First-principles data

## CdVO3 (cadmium vanadium oxide) [Cmcm], starting from the Cmcm structure
DFT-PBEsol results
cell volume per atom: 16 Å³ per atom
experiment: CdVO3 (Pnma): volume = 13.39 Å³/atom (diffraction)

## C54 TiSi2
MACE-MPA-0 (machine-learned potential) results
cell volume per atom: 14 Å³ per atom
experiment: volume = 14.14 Å³/atom (diffraction)

## Pb3GeTe4 [P4/mmm]
DFT (LDA) results
cell volume per atom: 31 Å³ per atom

## ordered Ge0.875Si0.125 [Amm2]
Tersoff (force field) results
cell volume per atom: 22 Å³ per atom

## trigonal Te [P3121]
PBE+D3(BJ) results
cell volume per atom: 32 Å³ per atom
experiment: volume = 33.77 Å³/atom (diffraction)

## Pb4C3Ge [Amm2], ε_[001] = +1%, uniaxial
DFT-PBEsol results
cell volume per atom: 22 Å³ per atom

## ScGaN2 [P4/mmm]
DFT-PBEsol results
cell volume per atom: 10 Å³ per atom

## PtCuIn [F-43m]
DFT-r2SCAN results
cell volume per atom: 18 Å³ per atom

## stannite-type SnHgCu2Se4, ε_[001] = +1.5%, uniaxial
DFT-PBEsol results
cell volume per atom: 24 Å³ per atom
experiment: unstrained SnHgCu2Se4 (I-42m): volume = 24.25 Å³/atom (diffraction)

## Ba2ZrPbO6 (barium zirconium lead oxide) [Fm-3m]
DFT-PBEsol results
cell volume per atom: 15 Å³ per atom

## marcasite-type RuP2 [Pnnm]
DFT-PBEsol results
cell volume per atom: 14 Å³ per atom
experiment: volume = 14.42 Å³/atom (diffraction)

## hexagonal Li3P
DFT-PBEsol results
remark: doubtful
cell volume per atom: 15 Å³ per atom
experiment: volume = 14.63 Å³/atom (167 K, diffraction)

## PtPdNi2Ge4 [Pm], -1.2% uniaxial strain along [010]
PET-OMat-S (machine-learned potential) results
cell volume per atom: 15 Å³ per atom

## ZrWMo2N4 (zirconium tungsten molybdenum nitride) [P2/m]
PET-MAD-S 1.6 (machine-learned potential) results
cell volume per atom: 11 Å³ per atom

## zinc-blende SiC, ε_[001] = -2.4%, uniaxial
DFT-PBEsol results
cell volume per atom: 10 Å³ per atom
experiment: unstrained SiC (F-43m): volume = 10.35 Å³/atom (diffraction)

## ZrSnGe2Si2N8 [Pm], ε_biax = +1.5% in the (010) plane
DFT-PBE results
cell volume per atom: 14 Å³ per atom

## LaScAl2O6 [P4/mmm], at 10 GPa
PET-OMat-S (machine-learned potential) results
cell volume per atom: 10 Å³ per atom

## HgAl2S4 [I-4], at 2 GPa
DFT-PBEsol results
cell volume per atom: 21 Å³ per atom
experiment: HgAl2S4 (I-4) at ambient pressure: volume = 22.07 Å³/atom (diffraction)

## SnGeSiN4 [Pm], ε_biax = -2.4% in the (100) plane
PET-OMAD-S+D3(BJ) (machine-learned potential) results
cell volume per atom: 12 Å³ per atom

## 2H-LiNbS2 [P63/mmc], -2.4% uniaxial strain along [11-20]
DFT-PBEsol results
cell volume per atom: 15 Å³ per atom
experiment: unstrained LiNbS2 (P63/mmc): volume = 15.49 Å³/atom (diffraction)

## intermetallic CuIn [R-3m]
WC results
cell volume per atom: 18 Å³ per atom

## intermetallic TiMoCoAl [F-43m]
DFT-PBE results
cell volume per atom: 15 Å³ per atom

## WMoO6 [Imma], +0.5% uniaxial strain along [010]
MACE-MPA-0 (machine-learned potential) results
cell volume per atom: 15 Å³ per atom

## TiO2-B, ε_biax = +2.4% in the (001) plane
DFT-PBEsol results
cell volume per atom: 12 Å³ per atom
experiment: unstrained TiO2 (P42/mnm): volume = 10.41 Å³/atom (diffraction)

## Li2NbOsO6 (lithium niobium osmium oxide) [R3]
MACE-MPA-0 (machine-learned potential) results
cell volume per atom: 11 Å³ per atom

## CaC2 (calcium carbide) [P-1], input structure: variant 1 in space group P-1
DFT-PBEsol results
cell volume per atom: 15 Å³ per atom
experiment: volume = 16.32 Å³/atom (diffraction)

## SnGeSi2O8 [Imm2]
DFT-PBEsol results
cell volume per atom: 9 Å³ per atom

## IrO2 [P42/mnm], -2.25% biaxial strain in the (001) plane
DFT-PBEsol results
cell volume per atom: 10 Å³ per atom
experiment: unstrained IrO2 (P42/mnm): volume = 10.68 Å³/atom (diffraction)

## wurtzite GaN [P63mc], -1% biaxial strain in the (0001) plane
PET-OMat-S (machine-learned potential) results
cell volume per atom: 12 Å³ per atom
experiment: unstrained GaN (P63mc): volume = 11.52 Å³/atom (diffraction)

## cubic FeVSb
WC results
cell volume per atom: 16 Å³ per atom

## ZnPtF6 (zinc platinum fluoride) [R-3]
DFT-PBEsol results
cell volume per atom: 12 Å³ per atom
experiment: volume = 12.37 Å³/atom (diffraction)

## C15 Zn2Hf
vdW-DF-cx results
cell volume per atom: 16 Å³ per atom
experiment: volume = 16.34 Å³/atom (diffraction)